Calculated properties

revPBE+D3 gives Mn15Si26 in I-42d an a of 5.402 angstrom and a cell length c of 63.896 angstrom. As measured, it has a = 5.525 Å (298 K).

revPBE predicts that As2 Na2 O1 Ti2 in I4/mmm has an a of 4.105 angstrom and a cell length c of 15.592 angstrom. Measurements on it find a = 4.081, c = 15.331 Å (anti-K2NiF4 type, 310 K, powder neutron diffraction).

r2SCAN+rVV10 gives Mg48Si34O85(OH)62 in Pm an a of 7.198 angstrom, a cell length b of 9.212 angstrom, a cell length c of 43.269 angstrom and an angle β between lattice vectors a and c of 91.17 degrees.

PBE0 predicts that Heusler Ru₂MnSi in Fm3̄m has an a of 5.886 angstrom. Measurements on Ru2MnSi (Fm-3m) find a = 5.887 Å (L21, 298 K).

hybrid DFT (HSE06) predicts that AlB2-type ScB2 in P6/mmm has an a of 3.134 angstrom and a cell length c of 3.512 angstrom. As measured, it has a = 3.146, c = 3.517 Å (AlB2 type).

r2SCAN-L gives tetragonal TlSe in I4/mcm an a of 8.159 angstrom and a cell length c of 7.132 angstrom. Measurements on it find a = 8.02, c = 7 Å (tetragonal, single crystal, X-ray diffraction).

PBE+D3 gives L12 Zr₃Al an a of 4.322 angstrom. Measurements on Zr3Al (Pm-3m) find a = 4.372 Å (Cu3Au type).

HSE06+D3 gives V2AlC MAX phase in P63/mmc an a of 2.831 angstrom and a cell length c of 12.823 angstrom. As measured, it has a = 2.91, c = 13.19 Å (MAX phase).

rVV10 predicts that half-Heusler DyNiSb has an a of 6.400 angstrom. Measurements on it find a = 6.308 Å (diffraction).

r2SCAN+rVV10 gives Ge1 O3 Sr1 in Pm3̄m an a of 3.793 angstrom.

DFT (PBEsol) predicts that LiNb3O8 in P21/c has an a of 7.470 angstrom, a cell length b of 5.016 angstrom, a cell length c of 15.286 angstrom and an angle β between lattice vectors a and c of 107.39 degrees. In the lab, LiNb3O8 (P21/c) shows a = 7.459, b = 5.034, c = 15.27 Å (crystal structure determination, on the paper's own axes).

hybrid DFT (HSE06) predicts that PbCl2-type BaBr₂ has an a of 8.326 angstrom, a cell length b of 5.037 angstrom and a cell length c of 9.995 angstrom. In the lab, it shows a = 8.276, b = 4.956, c = 9.919 Å (quoted from Brackett et al., on the paper's own axes).